Simulation summary

PbTe (space group P63/mmc) by r2SCAN+rVV10 => formation enthalpy -0.45 eV/atom; vs experiment: PbTe (Fm-3m): formation enthalpy = -16.4 kcal/mol, or -0.356 eV/atom (298 K)
Sn2Th3N2 (space group C2/m) by derived from the RPA on the volume (on r2SCAN's orbitals) => RPA partial density of Th 6.73 g/cc
Ru2WLi (space group Fm-3m), (221) slab by r2SCAN => electron work function 3.93 eV
W3O8 (space group Cmmm) by r2SCAN => bulk modulus 293 GPa
TaGaSr2O6 (space group I4/m) by r2SCAN => average volume per atom 12.3 Å³ per atom; vs experiment: volume = 12.27 Å³/atom (298 K, diffraction)
FeO (space group C2/c) by r2SCAN+U+rVV10 => magnetization M 0.00 μB per atom
Sc2Ge2O7 (space group Fd-3m) by DD-RSH-CAM with spin-orbit coupling => computed energy gap 7.07 eV
AlAsO4 (space group I-4) by r2SCAN => shear modulus G 19 GPa, Young's modulus 45 GPa
SrRbBr3 (space group Cmcm) by AFQMC on cohesion (against r2SCAN+rVV10) => auxiliary-field quantum Monte Carlo correction to the cohesive energy -0.07 eV/atom
SnZn2SiP4 (space group I-4) by r2SCAN => shear modulus G 50 GPa, Young's modulus 125 GPa
CaNiGa2 (space group Cmcm), (010) surface, no spin by r2SCAN => surface energy γ 0.89 J m⁻²
CrGeSbO6 (space group P42nm) by r2SCAN+U => average volume per atom 10.3 Å³ per atom
SnCuY3Se7 (space group P63) by r2SCAN => average volume per atom 24.5 Å³ per atom
Cu3SiTe4 (space group I-42m), (101) slab by r2SCAN+rVV10 => surface energy γ 0.55 J m⁻²
Ca2GeSiN4 (space group I-42m) by r2SCAN => ρ 3.76 g/cc, formation energy with respect to competing phases 361 meV/atom, cohesive energy (E_coh) 4.75 eV/atom
Fe2Sr3O5Br2 (space group I4/mmm) by r2SCAN+U+rVV10 => average volume per atom 16.5 Å³ per atom; vs experiment: volume = 16.56 Å³/atom (diffraction)
Cd4TeSeS2 (space group I-42m) by r2SCAN+rVV10 => shear modulus G 15 GPa, Young's modulus 40 GPa
C2H6Se2 (space group Fdd2) by r2SCAN+D4 => lattice energy 59.8 kJ/mol
LaCa3Sb3 (space group P213), (100) slab by r2SCAN+rVV10 (remark: may be polar) => surface energy γ 0.86 J m⁻²
NbCoB2 (space group Pnma) by PBEsol => formation enthalpy -0.70 eV/atom
Ti2ScN2 (space group C2/m) by r2SCAN => average volume per atom 12.2 Å³ per atom
Nb4VO12 (space group P1) by r2SCAN+U (remark: the magnetic order is undecided) => largest atom-resolved magnetic moment 0.76 μ_B, volume magnetization μ0M 0.05 T, energy advantage of parallel spin alignment over the best alternative arrangement 0.0 meV per magnetic atom
Fe6CoAl (space group P4/mmm) by r2SCAN with spin-orbit coupling in second variation => orbital magnetic moment of the most magnetic atom (r2SCAN) 0.052 μ_B
Cr3Nb3N (space group Fd-3m) by r2SCAN => computed energy gap 0.00 eV